First-principles data

| Formula | Symmetry | Theory | Volume [Å3/atom] | measured |
|---|---|---|---|---|
| BaLaGaO4 | P212121, No. 19 | r2SCAN | 15.4 | volume 15.42 Å³/atom (diffraction) |
| Fe7Ni2 | P-3m1 | r2SCAN | 11.6 | - |
| Ba7Ti2Nb4O21 | R-3m, No. 166 | r2SCAN | 14.0 | - |
| LuSF | R-3m, No. 166 | HSE06 | 18.6 | volume 18.72 Å³/atom (diffraction) |
| Li2O | Fm-3m | r²SCAN+rVV10 | 7.9 | volume 8.22 Å³/atom (diffraction) |
| Ir3Se8 | R-3, No. 148 | r2SCAN | 19.8 | - |
| NaAg2GaF6 | P21/c | r2SCAN | 12.9 | - |
| CsSb2S4 | P-1, No. 2 | r²SCAN+rVV10 | 28.1 | - |
| Pt3S4 | R-3m, No. 166 | optB86b-vdW | 17.8 | - |
| InGa7O12 | P-1, No. 2 | r²SCANh | 10.8 | - |
| CdBe3Se4 | R3m, No. 160 | r2SCAN | 19.8 | - |
| GeVF5 | C2/c | r²SCAN+U | 14.1 | - |
| Ba2InPb | Amm2 | r²SCAN+rVV10 | 40.8 | - |
| NaTa3O8 | Ibam, No. 72 | r2SCAN | 11.0 | volume 11.05 Å³/atom (diffraction) |
| Cu3SbTe4 | I-42m, No. 121 | r²SCAN+rVV10 | 27.4 | - |
| Mg2ZnSe2S | Cmc21, No. 36 | HSE06 | 24.1 | - |